{"formula": "C15 MgZn2", "sg": "No. 227", "xc": "DFT (r2SCAN)", "a-axis lattice constant [Å]": 7.274}
{"formula": "zincblende BSb", "case": "C substituting for B, 1-in-27 replacement", "xc": "DFT (PBEsol)", "a-axis lattice constant [Å]": 5.228, "⟨d⟩ from the doped site to its 4 NNs [Å]": 2.263, "ΔV/V (per-atom volumes) [%]": -0.320}
{"formula": "CdMg2O6Zn3", "sg": "No. 8", "case": "Li substituting for Mg (site 2 of 2), 1-in-6 replacement", "xc": "DFT (r2SCAN)", "a-axis lattice constant [Å]": 11.95, "lattice parameter b [Å]": 3.287, "c-axis length [Å]": 7.804, "⟨d⟩ from the doped site to its 4 NNs [Å]": 1.981, "ΔV/V (per-atom volumes) [%]": -0.914}
{"formula": "CuPt-ordered AsIn2P", "xc": "DFT (PBEsol)", "a-axis lattice constant [Å]": 4.222, "c-axis length [Å]": 20.70, "mass per unit volume [g/cm3]": 5.231, "average nearest-neighbor distance [Å]": 2.566, "shortest interatomic distance [Å]": 2.544}
{"formula": "S2Se2SnTa", "sg": "No. 156", "case": "Cl substituting for Se (next to 3 Ta), 5.56% Cl-doped", "xc": "PBE+D3(BJ)", "a-axis lattice constant [Å]": 3.586, "c-axis length [Å]": 11.91, "⟨d⟩ from the doped site to its 3 NNs [Å]": 2.763, "ΔV/V (per-atom volumes) [%]": 0.966}
{"formula": "H2MgMoO5", "sg": "No. 2", "xc": "DFT (PBEsol)", "a-axis lattice constant [Å]": 5.652, "lattice parameter b [Å]": 5.777, "c-axis length [Å]": 6.895, "mass per unit volume [g/cm3]": 3.190, "average nearest-neighbor distance [Å]": 1.536, "avg. distance from Mo to its 4 NNs [Å]": 1.770, "experiment": "a = 5.662, b = 5.861, c = 6.869 Å (diffraction, on the paper's own axes)"}
{"formula": "MgZn3Cl8", "sg": "P1", "xc": "DFT (r2SCAN)", "a-axis lattice constant [Å]": 6.158, "lattice parameter b [Å]": 6.478, "c-axis length [Å]": 7.829}
{"formula": "HfSi8Ti7", "sg": "No. 6", "case": "Al substituting for Si (site 8 of 8), 6.25% Al-doped", "xc": "DFT (r2SCAN)", "a-axis lattice constant [Å]": 8.261, "lattice parameter b [Å]": 3.661, "c-axis length [Å]": 8.301, "⟨d⟩ from the doped site to its 9 NNs [Å]": 2.639, "ΔV/V (per-atom volumes) [%]": 0.807}
{"formula": "HfTi3Si8", "sg": "C222", "xc": "DFT-LDA", "a-axis lattice constant [Å]": 8.225, "lattice parameter b [Å]": 8.542, "c-axis length [Å]": 4.789}
{"formula": "AlNO4", "sg": "No. 82", "xc": "DFT (PBE)", "a-axis lattice constant [Å]": 4.576, "c-axis length [Å]": 6.502, "mass per unit volume [g/cm3]": 2.561, "average nearest-neighbor distance [Å]": 1.451, "shortest interatomic distance [Å]": 1.383}
{"formula": "C5Si3Sn2", "sg": "No. 160", "xc": "DFT (PBEsol)", "a-axis lattice constant [Å]": 3.274, "c-axis length [Å]": 40.38}
{"formula": "AlGa2P3", "sg": "No. 156", "xc": "DFT (PBEsol)", "a-axis lattice constant [Å]": 3.855, "c-axis length [Å]": 18.87}